First-principles data

Compound	Space group	System	Theory	Remark	Result	lab value
Ag2MgGaF7	#74	-	HSE	-	calculated least direct gap 3.86 eV	-
ZnNiSi2O6	#15	neutral Vac_O defect	r2SCAN+U	-	change of the net moment by a vacancy 0.00 μB	-
CrOCl (001)	#59	-	r2SCAN+rVV10	-	surface energy 0.13 J/m²	-
LuCoB4 (101)	#55	spin polarization neglected	r²SCAN	-	work function 3.79 eV	-
HoCu2Ge2 (103)	#139	slab: large	r²SCAN	-	adsorption energy of H by r2SCAN 0.074 eV; adsorption energy of CO by r2SCAN -0.86 eV; adsorption energy of H less that of CO by r2SCAN 0.93 eV	-
BaLa4Ti4O15	P3c1	-	HSE	-	calculated least direct gap 4.56 eV	BaLa4Ti4O15 (P-3c1): band gap = 3.85 eV (powder, diffuse reflectance onset)
Al2BiSb	#122	Te_Bi defect	a hydrogen-like model (on r2SCAN's band mass)	a hydrogen-like estimate	defect's donor level by HSE06, below the conduction-band bottom 0.01 eV; defect's deepest level by HSE06, from the nearer band edge 0.01 eV	-
BiMoO4	#14	-	r2SCAN+rVV10	-	density 7.57 g/cm³; energy above competing phases 54 meV/atom; cohesive energy 5.16 eV/atom	-
Ca23MgHf4O32 (001)	#65	-	r²SCAN	-	surface energy 0.83 J/m²	-
LiNpO4	#14	-	r²SCAN	-	density 6.53 g/cm³; energy above competing phases 29 meV/atom; cohesive energy 5.47 eV/atom	-
Sc2Ti3Ge4	P21/c	(001) surface	r²SCAN	-	surface energy 1.67 J/m²	-
Ti5CN4	#166	-	r²SCAN	-	bulk modulus 289 GPa	-
Zn2Al2S5 (10-1)	#4	-	r²SCAN	-	adsorption energy of whole H2 in r2SCAN -0.08 eV	-
ScTaO4 (001)	#12	-	r²SCAN	-	ionization energy 6.97 eV	-
BiIn3Te2 (110)	#139	-	r2SCAN+rVV10	-	surface energy 0.40 J/m²	-
Ge3AsP2 (20-1)	#12	-	r2SCAN+rVV10	-	ionization energy 5.34 eV	-
Nb3O	R-3c	(10-14) surface	r²SCAN	on (10−14), next to Nb	energy of H2's fragments side by side in r2SCAN -1.95 eV	-
B1 VC	-	neutral Va_C defect	r²SCAN	-	change of the net moment by a vacancy 0.00 μB	-
Cd12Zn4SeS15	#160	-	r2SCANh	-	magnetic moment 0.00 μB per atom	-
Mo4N3	#44	-	GGA-PBEsol	-	density 9.48 g/cm³; energy above competing phases -13 meV/atom; states at Fermi level 0.43 per eV per atom	-
Zr3N	#182	-	r²SCAN	-	magnetic moment 0.00 μB per atom	-
CaCd2Te3	#9	-	G0W0@r2SCAN (with r2SCAN's spin-orbit coupling added)	-	calculated least direct gap by G0W0 with spin-orbit coupling 2.41 eV; calculated excess of the least direct gap over the band gap by G0W0 with spin-orbit coupling 0.00 eV	-
DyPdBi	#216	-	r²SCAN	4f moments left out	magnetic moment 0.00 μB per atom	-
LiCu11(PO4)4	#8	-	r2SCANh	-	calculated band gap 1.49 eV	-